MACE-MPA-0 (machine-learned potential) run on orthorhombic CoNiSi2 (space group Pmn21, no. 31) finished: average volume per atom = 11.8 A^3/atom
PET-OMAD-S (machine-learned potential) run on tetragonal Ca2WSeO8 (space group I-4, no. 82) finished: average volume per atom = 12.5 A^3/atom
DFT-PBEsol run on tetragonal TiGeO4 (space group P-421m, no. 113) finished: average volume per atom = 9.9 A^3/atom
PET-OMat-S (machine-learned potential) run on hexagonal RuPt (space group P-6m2, no. 187) finished: average volume per atom = 14.7 A^3/atom
MACE-MPA-0 (machine-learned potential) run on orthorhombic BaAg2SnS4 (space group I222, no. 23) finished: average volume per atom = 26.0 A^3/atom; vs measured: volume 24.78 Å³/atom (diffraction)
rigid-ion Morse (force field) run on tetragonal SrCaTi2O6 (space group I-42m, no. 121) finished: average volume per atom = 11.7 A^3/atom
DFT-PBE run on tetragonal Ca2TiNbO6 (space group P4/mmm, no. 123) finished: average volume per atom = 12.4 A^3/atom
PET-OMat-S (machine-learned potential) run on orthorhombic CoCuAl2 (space group Pmn21, no. 31) finished: average volume per atom = 12.6 A^3/atom
PBE+D3(BJ) run on trigonal H2P2ZrO6 (space group P-3m1, no. 164) finished: average volume per atom = 12.7 A^3/atom; vs measured: volume 12.89 Å³/atom (diffraction)
DFT-PBE run on wurtzite AlAs (space group P63mc) finished: average volume per atom = 23.5 A^3/atom; vs measured: AlAs (F-43m): volume 22.67 Å³/atom (diffraction)
DFT-PBE run on zinc-blende Si0.5Ge0.5 finished: average volume per atom = 21.9 A^3/atom
PBE+D3(BJ) run on tetragonal Bi4O4Br3Cl (space group I4mm, no. 107) finished: average volume per atom = 20.4 A^3/atom
PET-OMat-S (machine-learned potential) run on orthorhombic magnesium orthostannate (space group Pbam, no. 55) finished: average volume per atom = 11.5 A^3/atom
PET-OMat-S (machine-learned potential) run on tetragonal ordered Hf0.75Zr0.25O2 (space group I-42m, no. 121) finished: average volume per atom = 11.3 A^3/atom
DFT-PBE run on Cd3SSeTe (space group Imm2) finished: average volume per atom = 30.5 A^3/atom
PBE+D3(BJ) run on monoclinic Hf2ZrS4TeSe (space group Cm, no. 8) finished: average volume per atom = 23.9 A^3/atom
PET-OMat-S (machine-learned potential) run on tetragonal IrPd2NiGe2 (space group P-4m2, no. 115) finished: average volume per atom = 14.9 A^3/atom
PET-OMat-S (machine-learned potential) run on TiPdSi2 (space group P21/m) finished: average volume per atom = 15.2 A^3/atom
DFT-PBE run on tetragonal HfZrCN (space group P4/mmm, no. 123) finished: average volume per atom = 12.4 A^3/atom
DFT-PBEsol run on orthorhombic cerium monosilicide (space group Pnma, no. 62) finished: average volume per atom = 22.3 A^3/atom; vs measured: volume 24.42 Å³/atom (diffraction)
SevenNet-0 (machine-learned potential) run on hexagonal InGaO3 finished: average volume per atom = 12.0 A^3/atom; vs measured: volume 11.42 Å³/atom (diffraction)
DFT-PBEsol run on α-quartz germanium(IV) oxide (space group P3121, no. 152) finished: average volume per atom = 13.6 A^3/atom; vs measured: volume 13.54 Å³/atom (298 K, diffraction)
DFT-PBE run on rock-salt TaC (space group Fm-3m) finished: average volume per atom = 11.2 A^3/atom; vs measured: volume 11.04 Å³/atom (diffraction)
DFT-PBEsol run on triclinic PbGeSi10 (space group P1, no. 1) finished: average volume per atom = 21.5 A^3/atom
DFT-PBEsol run on geikielite (magnesium titanium trioxide) (space group R-3, no. 148) finished: average volume per atom = 10.2 A^3/atom; vs measured: volume 10.25 Å³/atom (diffraction)
DFT-PBEsol run on beta-cobalt metal finished: average volume per atom = 10.4 A^3/atom; vs measured: volume 11.13 Å³/atom (291 K, diffraction)
PET-MAD-S 1.6 (machine-learned potential) run on rhombohedral ordered Cd0.5Hg0.5Te (space group R3m, no. 160) finished: average volume per atom = 35.3 A^3/atom
DFT-PBE run on orthorhombic CrWN2 (space group Pmm2, no. 25) (remark: doubtful) finished: average volume per atom = 9.3 A^3/atom
vdW-DF-C09 run on rhombohedral LaLuAl2O6 (space group R3, no. 146) finished: average volume per atom = 10.5 A^3/atom
DFT-PBEsol run on CdHgZn2Se3S (space group Pm) finished: average volume per atom = 24.4 A^3/atom
DFT-PBE run on monoclinic ZrTaNbGa9 (space group Cm, no. 8) finished: average volume per atom = 16.7 A^3/atom
PET-OMat-S (machine-learned potential) run on Al4PN2As (space group Amm2) finished: average volume per atom = 15.5 A^3/atom